First-principles data

crystal; symmetry; system; functional; net magnetic moment μ [μB per atom]; measured
tetragonal RhNi6Ag; #123; on the lattice of RhNi6Cu; optPBE-vdW; 0.48; -
cubic MoMnIrGe; #216; -2% uniaxial strain along [001]; DFT (LDA); 0.54; -
tetragonal MnPd8; #139; -1.5% biaxial strain in the (110) plane, other dimensions held; DFT-HSE06; 0.81; -
orthorhombic Mn5Zn; #65; -; DFT (LDA); 0.47; -
MnRhCoAl; F-43m; -; DFT-PBEsol; 1.01; -
magnetite (iron(II,III) oxide); -; +1% uniaxial strain along [110]; DFT-PBEsol; 0.57; unstrained Fe3O4 (inverse spinel, Fd-3m): saturation moment per atom = 0.57 μB (0 K, rounded value)
tetragonal MgFeSn; #129; spins parallel; TM; 0.76; -
tetragonal Mn3CoSn4; #123; -; AM05; 1.22; -
rhombohedral CoAu2AgIn2; #160; -; BLYP; 0.29; -
FeB-type MnB; Pnma; -0.75% biaxial strain in the (010) plane; DFT (LDA); 0.83; unstrained MnB (Pnma): saturation moment per atom = 0.9153 μB (polycrystal, 96.2% dense, 5 K, SQUID magnetometry)
NdOI; P4/nmm; -; rVV10+SOC; 0.99; -
orthorhombic Pd3Co2; #65; -; DFT-PBEsol; 0.96; -